Calculations on CaCd₃O₄ (space group Imm2) with r²SCAN yield an electronic contribution to the dielectric constant from r2SCAN of 4.59. With r²SCAN+rVV10, we obtain for Ba₃In₄O₉ (space group R32) a formation enthalpy of -2.31 eV/atom. With r²SCAN, we obtain for Nd2Cu2Tl (space group Cmmm) (no spin) a volume per atom of 23.3 Å³ per atom. With HSE, we obtain for Li₂ZnSnSe₄ (space group Pc) a computed minimum direct energy gap of 2.58 eV. Measurements on Li2ZnSnSe4 (Pc) find a band gap of 2.0 eV (powder, diffuse reflectance). Calculations on Ca₂RuGa₃ (space group P6₃/mmc) with r²SCAN yield a bulk modulus B of 74 GPa. With r²SCAN, we obtain for Zr₄Co₂In₃Sn₂ (space group P2/m) a volume per atom of 20.4 Å³ per atom. With r²SCAN, we obtain for YIr₃B₂ (space group P6/mmm) a bulk modulus B of 264 GPa. Calculations on Ag₃SnAs₇ (space group P2₁/m) with r²SCAN yield a volume per atom of 23.4 Å³ per atom.